Calculated properties

PBE+D3(BJ) predicts that InGa3Se3S in P3m1 (at 3 GPa) has a computed band gap of 0.7 eV.
PBE+D3(BJ) gives HfNbSe4 in P2/m a mass density of 7.319 g/cc, an average nearest-neighbour interatomic distance of 2.617 Å, a length of lattice vector a of 6.063 Å, a unit cell dimension b of 3.555 Å, a unit-cell edge length c of 6.182 Å and a lattice parameter β (conventional cell) of 90.06 degrees.
revPBE gives WNb3 in P4/mmm a density of states within about 0.2 eV of the Fermi energy of 1.163 states/eV per atom.
In experiments on SrO (Fm-3m), the shear modulus is 59 GPa (rocksalt), the Young's modulus is 143 GPa (cubic, 293 K, polycrystal average from single-crystal data), the C11 is 175.47 GPa (rock salt, 298 K) and the C12 is 47 GPa. revPBE+D3(BJ) gives rock salt SrO a direction-averaged hole mass m_h (harmonic mean) of 0.878 mₑ, a G_Hill of 58.07 GPa, a Young's modulus (Voigt–Reuss–Hill average) of 142.7 GPa, an elastic stiffness constant C11 of 176.6 GPa and an elastic stiffness constant C12 of 43.13 GPa.
rev-vdW-DF2 predicts that ordered SnS0.25Se0.625Te0.125 in Pm has a mass density of 5.844 g/cc, an average nearest-neighbour interatomic distance of 2.756 Å, a length of lattice vector a of 8.956 Å, a unit cell dimension b of 4.188 Å, a unit-cell edge length c of 11.64 Å and a lattice parameter β (conventional cell) of 90.06 degrees.
PBEsol predicts that AuSbO2 in R-3m (at 5 GPa) has a volumetric change of -4.441 %.
PBE gives Mg3ScAg4 in P4/mmm (50% unlike-species pairs, P4/mmm ordering) a density of states within about 0.4 eV of the Fermi energy of 0.470 states/eV per atom and a total energy with respect to the Im-3m-ordered phase of -43.22 meV atom⁻¹.
PET-OMAD-S (machine-learned potential) predicts that ordered Hf0.25Zr0.75O2 in Pmmm has a volume per atom of 11 Å3/atom.
When Al2O3 (C2/m) is measured, the volume is 9.37 Å³/atom (diffraction). MACE-MPA-0 (machine-learned potential) gives theta-Al2O3 in C2/m a volume per atom of 10 Å3/atom.
PBE gives PbNi3SnS2 in R-3m (biaxially strained by +2.4% in the (0001) plane) a volume per atom of 18 Å3/atom.
GLLB-SC gives MgCdZnO3 in P3m1 (-0.75% [1-100] uniaxial strain) a computed smallest direct gap of 2.511 eV.
PBE predicts that RuNiAl2 in P4/mmm (biaxially strained by +2% in the (001) plane) has a volume per atom of 13 Å3/atom.